Simulation summary

| formula | space group | case | theory | remark | result | measured |
|---|---|---|---|---|---|---|
| monoclinic ordered Ga1.5Al0.5O3 | Cm | +1.6% biaxial strain in the (001) plane | GFN1-xTB (tight binding) | - | strain energy 4.307 meV/atom; avg. in-plane stress (+ = tension) 3.799 GPa | - |
| monoclinic In4AsSb2P | Pm | - | r2SCAN | - | formation energy from the elements -0.27 eV per atom | - |
| cubic PtMg | P2_13 | -1.5% biaxial strain in the (001) plane, other dimensions held | SevenNet-l3i5 (machine-learned potential) | - | strain energy 5.801 meV/atom; avg. in-plane stress (+ = tension) -3.861 GPa | - |
| PbZrO2Se | P4/mmm | at 7.5 GPa | GLLB-SC | doubtful | hole effective mass (harmonic mean over directions) 0.180 mₑ | - |
| trigonal Mo4SSe5Te2 | P3m1 | +1.6% biaxial strain in the (0001) plane, other dimensions held | PBE+D3(BJ) | doubtful: the gap is so narrow that the bands may be inverted | electron effective mass 0.76 mₑ | - |
| tetragonal ordered Si0.5Ge0.5 | I-4m2 | - | RPBE | - | volume per atom 22.6 Å3/atom | - |
| MgCu2SiSe4 | Pmn21 | -4.5% uniaxial strain along [100] | r2SCAN | - | hole effective mass (harmonic mean over directions) 0.542 mₑ; strain energy 10.33 meV/atom; tension-positive uniaxial stress -3.272 GPa | - |
| hexagonal TlScS2 | P6_3/mmc | - | optB88-vdW | doubtful | electron effective mass 1.31 mₑ | - |
| tetragonal HgFI | P-4m2 | - | LDA | - | electron effective mass 0.13 mₑ | - |
| trirutile Ta2CoO6 | - | no spin | r2SCAN | - | a-axis length 4.681 Å; c-axis lattice parameter 8.949 Å; volumetric mass density 8.754 g/cm³; mean nearest-neighbour (NN) spacing 1.973 Å | Ta2CoO6 (P42/mnm): a = 4.736, c = 9.171 Å (diffraction) |
| trigonal Bi2PCl | P3m1 | - | r2SCAN+rVV10 | - | average DOS within approximately ±0.4 eV of the Fermi level 0.365 states/eV per atom | - |
| triclinic Al2Ge4O11 | P-1 | +1% uniaxial strain along [010], other dimensions held | r2SCAN+D3(BJ) | - | hole effective mass (harmonic mean over directions) 3.340 mₑ; strain energy 0.414 meV/atom; tension-positive uniaxial stress 1.432 GPa | - |
| hexagonal Al6CuRh | P-6m2 | at 2.5 GPa | RPBE | - | volume per atom 15.5 Å3/atom | - |
| PbSnTi2O6 | P4/mmm | - | PBE | - | hole effective mass (harmonic mean over directions) 0.368 mₑ | - |
| cubic SnTe2 | Fd-3m | - | PBE | - | average DOS within approximately ±0.4 eV of the Fermi level 0.621 states/eV per atom | - |
| tetragonal CuNiRh | I4mm | +2% biaxial strain in the (001) plane, other dimensions held | LDA | - | total magnetic moment per atom 0.33 μ_B/atom | - |
| orthorhombic Sn2FeMn5 | Amm2 | +2.4% biaxial strain in the (010) plane, other dimensions held | LDA | - | average DOS within approximately ±0.2 eV of the Fermi level 1.314 states/eV per atom; spin polarization P close to the Fermi level -8.87 %; largest atomic spin magnetic moment 2.569 μB | - |
| Hf2CN | R-3m | on the lattice of Ti2CN | PBEsol | - | mean nearest-neighbour (NN) spacing 2.116 Å; mean distance d_avg of the 6 nearest atoms from the Hf site 2.126 Å | - |
| hexagonal Ag3YSi2 | P6/mmm | - | PBEsol | - | volume per atom 18.1 Å3/atom | - |
| rhombohedral ordered AlTe0.5Se0.5 | R3m | - | HSEsol | - | computed lowest direct bandgap 1.958 eV | - |
| monoclinic AlIn2N2Sb | Pm | - | PBEsol | - | formation energy from the elements -0.10 eV per atom | - |
| CaZrPd4P4 | C2/m | +1% biaxial strain in the (100) plane, other dimensions held | PBE | - | average DOS within approximately ±0.2 eV of the Fermi level 0.353 states/eV per atom; strain energy 2.523 meV/atom; avg. in-plane stress (+ = tension) 2.501 GPa | - |
| monoclinic Al2GaB2N5 | Cm | - | PBEsol | doubtful | electron effective mass 0.41 mₑ | - |
| trigonal InAl2N3 | P-3m1 | - | PBE | - | static ε_r 28.6 | - |
| orthorhombic PdCo2RuSi8 | Pmmm | - | r2SCAN+rVV10 | - | formation energy from the elements -0.35 eV per atom | - |
| hexagonal Cs3IBr2 | P-6m2 | - | PBEsol+D3(BJ) | - | electron effective mass 0.36 mₑ | - |
| tetragonal Al2Hf3Ca3C2 | P-4m2 | +0.5% uniaxial strain along [110] | MACE-MPA-0 (machine-learned potential) | - | volume per atom 20.3 Å3/atom | - |
| orthorhombic NbFeBa2O6 | Amm2 | - | PBEsol | - | average DOS within approximately ±0.2 eV of the Fermi level 0.225 states/eV per atom; spin polarization P close to the Fermi level -54.87 %; largest atomic spin magnetic moment 3.400 μB | - |
| hexagonal ordered W0.75Mo0.25Se2 | P-6m2 | +3% uniaxial strain along [11-20] | rev-vdW-DF2 | doubtful | electron effective mass 0.61 mₑ | - |
| orthorhombic HfWSiPd | Pmmm | - | SevenNet-l3i5 (machine-learned potential) | doubtful: it relaxed to a cell whose proportions differ from the given one's by over 8% | min. optical phonon freq. at Γ (imag. as negative) 66.71 cm-1 | - |
| rhombohedral ordered SnS0.5Se0.5 | R-3m | - | revPBE | - | volume per atom 27.0 Å3/atom | - |
| triclinic Si2As3PO14 | P1 | +2% biaxial strain in the (001) plane, other dimensions held | RPBE | - | electron effective mass 0.46 mₑ | - |